## monoclinic Cu₃NiO₆ in C2/m, #12
HSE06 hybrid DFT results
cell volume per atom: 10.4 Å³ per atom

## orthorhombic Cs₃Mn₃InAsF₉ in C222, #21
r2SCAN meta-GGA results
cell volume per atom: 17.6 Å³ per atom

## BaAg2MnO6 in Pnma
r2SCAN meta-GGA results
cell volume per atom: 15.3 Å³ per atom

## Co3Se4 in P-31m
r2SCAN meta-GGA results
cell volume per atom: 16.8 Å³ per atom
measured: Co3Se4 (C2/m): volume 16.29 Å³/atom (diffraction)

## tetragonal LaCuSiTe₄ in P4/nmm, #129
r²SCAN+rVV10 results
cell volume per atom: 29.0 Å³ per atom

## orthorhombic YScHfSe₅ in Cmc2₁, #36
r²SCAN+rVV10 results
cell volume per atom: 24.2 Å³ per atom

## CoMnFe2V2O10 in Pmc21
r²SCAN+U results
cell volume per atom: 12.9 Å³ per atom

## monoclinic Rb₇K₂Pt₂C₄I₅ in C2/m, #12
r²SCAN+rVV10 results
cell volume per atom: 37.3 Å³ per atom

## orthorhombic IrO(AsO₄) in Pnma, #62
r²SCAN+rVV10 results
cell volume per atom: 12.5 Å³ per atom

## monoclinic Ga₃CrTe₆ in P2₁/m, #11
r²SCAN+rVV10 results
cell volume per atom: 29.1 Å³ per atom

## monoclinic Rb₆Cu₂Pd₇S₁₂ in P2/m, #10
r²SCAN+rVV10 results
cell volume per atom: 23.8 Å³ per atom

## orthorhombic NiF₂ in Pbcn, #60
r²SCAN+rVV10 results
cell volume per atom: 10.7 Å³ per atom
measured: NiF2 (P42/mnm): volume 11.11 Å³/atom (diffraction)